{"compound": "rhombohedral cadmium metastannate", "system": "lattice parameters set to CaSnO₃ values", "method": "optB88-vdW", "m_e* [m_0]": 0.17}
{"compound": "1T-tin diselenide", "space_group": "P3̄m1", "system": "+2.4% (0001) biaxial strain", "method": "PBE+D3(BJ)", "ΔE vs. the undeformed cell [meV atom⁻¹]": 9.160, "average in-plane normal stress (+ tensile, − compressive) [GPa]": 2.345}
{"compound": "A15 Mo3Ga", "space_group": "Pm-3n", "experiment": "volume = 15.05 Å³/atom (2 K, diffraction)", "method": "LDA", "mean atomic volume [Å³/atom]": 14.7}
{"compound": "Ag2 Cl1 F1", "space_group": "P4/mmm", "method": "r2SCANh", "computed smallest valence-to-conduction band gap at the same k-point [eV]": 3.618}
{"compound": "Mg2 O5 Zn3", "space_group": "R3m", "system": "-3% [0001] uniaxial strain, lateral dimensions fixed", "experiment": "Zn0.6Mg0.4O (alloy, wurtzite, P63mc): optical gap = 4.35 eV (film, 298 K, direct-gap plot, excitonic edge, barrier layer, optical transmittance)", "method": "PBEsol+D3", "computed smallest valence-to-conduction band gap at the same k-point [eV]": 1.542}
{"compound": "SrMg2N2", "space_group": "P4mm", "method": "PBEsol", "remark": "without LO-TO splitting", "ω_max(Γ) [1/cm]": 614}
{"compound": "cuprite (cuprous oxide)", "experiment": "band gap = 2.1 eV (direct)", "method": "HSEsol", "computed smallest valence-to-conduction band gap at the same k-point [eV]": 2.040}
{"compound": "AlNO4", "space_group": "I-4", "method": "MACE-MPA-0 (machine-learned potential)", "stiffness matrix element C44 [GPa]": 31.88, "Poisson's ratio (Voigt–Reuss–Hill average)": 0.290, "longitudinal sound speed in the polycrystalline material [km s⁻¹]": 6.502, "polycrystalline shear wave velocity [km s⁻¹]": 3.537, "θ_D^el [K]": 522.8}
{"compound": "wurtzite magnesium selenide", "space_group": "P6₃mc", "method": "PBEsol", "mean atomic volume [Å³/atom]": 26.1}
{"compound": "As1 Ga2 P2 Sb1", "space_group": "Imm2", "system": "-2% (100) biaxial strain", "method": "PBE", "longest P bond length in the first coordination shell [Å]": 2.377, "strain along the (100) plane normal [%]": 1.046}
{"compound": "N4 V3 W1", "space_group": "P3̄m1", "method": "GFN1-xTB (tight binding)", "mean atomic volume [Å³/atom]": 8.4}
{"compound": "Mg1 O4 Zn3", "space_group": "R3m", "system": "ε_[11̄00] = -1%, uniaxial", "method": "rigid-ion Morse (force field)", "ΔE vs. the undeformed cell [meV atom⁻¹]": 0.339, "uniaxial stress σ (positive in tension) [GPa]": -0.900}